{"formula": "Bi2MnCa", "sg": "I-4m2, No. 119", "case": "+1.5% uniaxial strain along [100]", "xc": "PBE", "highest spin moment of any atom [μB]": 3.984, "measured": "unstrained Bi2MnCa (P4/nmm): ordered moment = 3.68 μB (single crystal, for Mn, 50 K, single-crystal neutron diffraction)"}
{"formula": "Ni2EuGe2", "sg": "I4/mmm, No. 139", "case": "-1.5% uniaxial strain along [110]", "xc": "PBE", "highest spin moment of any atom [μB]": 6.450, "ΔE vs. the undeformed cell [meV atom⁻¹]": 1.170, "applied uniaxial stress (σ > 0 for tension) [GPa]": -1.371}
{"formula": "ZnMnOS", "sg": "P3m1, No. 156", "case": "-0.75% uniaxial strain along [0001]", "xc": "PBE+U", "highest spin moment of any atom [μB]": 4.512}
{"formula": "olivine-type NiLiAsO4", "xc": "r²SCAN", "highest spin moment of any atom [μB]": 1.700}